{"formula": "MnPt2Zr", "sg": "No. 123", "xc": "PBEsol", "polycrystalline Poisson's ratio ν (Hill average)": 0.295, "longitudinal sound speed in the polycrystalline material [km s⁻¹]": 4.872, "S-wave velocity of the polycrystalline material [km s⁻¹]": 2.627, "elastic Debye temperature θD [K]": 350.3}
{"formula": "Cs3FO4Se", "sg": "No. 140", "xc": "PBEsol", "G_VRH [GPa]": 12.91, "VRH Young's modulus [GPa]": 33.16, "elastic stiffness coefficient c11 [GPa]": 37.20, "elastic stiffness coefficient c12 [GPa]": 16.62, "elastic stiffness coefficient c13 [GPa]": 20.23}
{"formula": "MoPSb", "sg": "Cmc21", "case": "-1.6% biaxial strain in the (100) plane", "xc": "PBEsol", "V/N [Å^3/atom]": 17.2}
{"formula": "Si2Sr3Zn4", "sg": "No. 12", "case": "1.5 GPa", "xc": "PET-OMat-S (machine-learned potential)", "V/N [Å^3/atom]": 24.0}
{"formula": "MoTa2W5", "sg": "No. 6", "xc": "r2SCAN", "electronic density of states near the Fermi level (within about 0.2 eV) [states/eV per atom]": 0.349}
{"formula": "Ni4Si3Ti", "sg": "No. 35", "xc": "r2SCAN", "formation energy per atom [eV atom⁻¹]": -0.40}
{"formula": "Ge3O8Sn5", "sg": "No. 99", "case": "-2.4% isotropic strain within the (001) plane", "xc": "rev-vdW-DF2", "electron band mass [m_e]": 0.28}
{"formula": "BiCo2O6Sb", "sg": "No. 148", "case": "non-spin-polarized", "xc": "PBEsol", "electronic density of states near the Fermi level (within about 0.2 eV) [states/eV per atom]": 0.598, "energy relative to the ferromagnetically initialized state [meV per Co atom]": 38.49}
{"formula": "AuS2I", "sg": "C2221", "xc": "LDA", "remark": "doubtful: it relaxed to a cell whose proportions differ from the given one's by over 8%", "hole effective mass mh* harmonically averaged over directions [m_e]": 1.161}
{"formula": "CoIrMgZr", "sg": "No. 129", "xc": "PBEsol", "electronic density of states near the Fermi level (within about 0.4 eV) [states/eV per atom]": 0.434, "DOS spin polarization near EF [%]": -0.97, "largest local magnetic moment (spin contribution) [μ_B]": 0.526}
{"formula": "BrCl4InK4", "sg": "No. 8", "case": "-2.4% isotropic strain within the (001) plane", "xc": "PBEsol", "hole effective mass mh* harmonically averaged over directions [m_e]": 0.764, "strain energy [meV/atom]": 4.911, "mean in-plane stress (negative in compression) [GPa]": -0.925}
{"formula": "CsCuAs", "sg": "C2/m", "xc": "HSE06", "formation energy per atom [eV atom⁻¹]": -0.31}
{"formula": "CoIrW2", "sg": "No. 51", "xc": "optPBE-vdW", "electronic density of states near the Fermi level (within about 0.4 eV) [states/eV per atom]": 0.803}
{"formula": "GePd7", "sg": "No. 225", "xc": "GFN1-xTB (tight binding)", "longitudinal sound speed in the polycrystalline material [km s⁻¹]": 3.752, "S-wave velocity of the polycrystalline material [km s⁻¹]": 1.146, "elastic Debye temperature θD [K]": 156.4}
{"formula": "H2NTl", "sg": "No. 11", "case": "+1% isotropic strain within the (001) plane", "xc": "vdW-DF2", "remark": "doubtful: a label or description may not fit the structure that was computed", "hole effective mass mh* harmonically averaged over directions [m_e]": 0.790}
{"formula": "Gd3Si2", "sg": "No. 127", "xc": "PBEsol", "lowest zone-center optical phonon frequency (negative if imaginary) [cm^-1]": 72.31}
{"formula": "C6H6BrN", "sg": "No. 11", "case": "3 GPa", "xc": "LDA", "remark": "doubtful", "hole effective mass mh* harmonically averaged over directions [m_e]": 3.067}
{"formula": "Al3Co2", "sg": "No. 164", "xc": "LDA (VWN)", "electronic density of states near the Fermi level (within about 0.2 eV) [states/eV per atom]": 0.781}
{"formula": "4H-germanium carbide", "case": "-3% [0001] uniaxial strain", "xc": "LMBJ", "electron band mass [m_e]": 0.38}
{"formula": "AgAu2Co3Pb2", "sg": "No. 38", "xc": "PET-OMat-S (machine-learned potential)", "formation energy per atom [eV atom⁻¹]": 0.33}
{"formula": "Cl5La3O4Ti", "sg": "No. 62", "case": "-2% isotropic strain within the (100) plane", "xc": "HSE06", "theoretical bandgap energy [eV]": 5.18}
{"formula": "GeSi5", "sg": "No. 13", "xc": "PET-OMat-S (machine-learned potential)", "formation energy per atom [eV atom⁻¹]": 0.01}
{"formula": "α-tin monoxide", "sg": "No. 129", "case": "+2.4% [110] uniaxial strain", "xc": "LDA", "V/N [Å^3/atom]": 16.9, "observed": "unstrained SnO (P4/nmm): volume = 17.48 Å³/atom (diffraction)"}
{"formula": "As2Hf3Sb2Zr", "sg": "No. 164", "case": "-1.5% isotropic strain within the (10-10) plane", "xc": "PBEsol", "V/N [Å^3/atom]": 21.0}
{"formula": "BaSrZnP2", "sg": "Cmc21", "xc": "PBEsol", "formation energy per atom [eV atom⁻¹]": -0.96}
{"formula": "strontium zinc oxide", "sg": "No. 123", "xc": "optB88-vdW", "formation energy per atom [eV atom⁻¹]": -2.31}
{"formula": "GeHgLi2S2Se2", "sg": "No. 42", "xc": "HSE06", "theoretical Eg^dir [eV]": 2.146}
{"formula": "Mg2Cd2HgTe5", "sg": "Cm", "case": "+2% biaxial strain in the (001) plane", "xc": "PBEsol", "V/N [Å^3/atom]": 34.5}
{"formula": "MgPbSSe", "sg": "R3m", "case": "+2.4% uniaxial strain along [0001], other dimensions held", "xc": "PBEsol", "mean nearest-neighbour distance [angstrom]": 2.781, "min. Pb–1NN distance [angstrom]": 3.012, "distance from lead to the furthest atom in its first coordination sphere [angstrom]": 3.015}
{"formula": "Ba2H3N3Sr4", "sg": "No. 12", "xc": "HSE06", "unit-cell edge length a [angstrom]": 6.546, "b-axis length [angstrom]": 11.38, "lattice parameter c [angstrom]": 6.672, "ρ [g/cm^3]": 4.477, "mean nearest-neighbour distance [angstrom]": 2.625, "β (conventional cell) [°]": 91.08}
{"formula": "CdCoF5", "sg": "Immm", "case": "spins alternating (001) planes", "xc": "PBEsol", "V/N [Å^3/atom]": 14.1}
{"formula": "SnCl3Br", "sg": "Pmn21", "xc": "PBEsol+D3(BJ)", "hole effective mass mh* harmonically averaged over directions [m_e]": 2.566}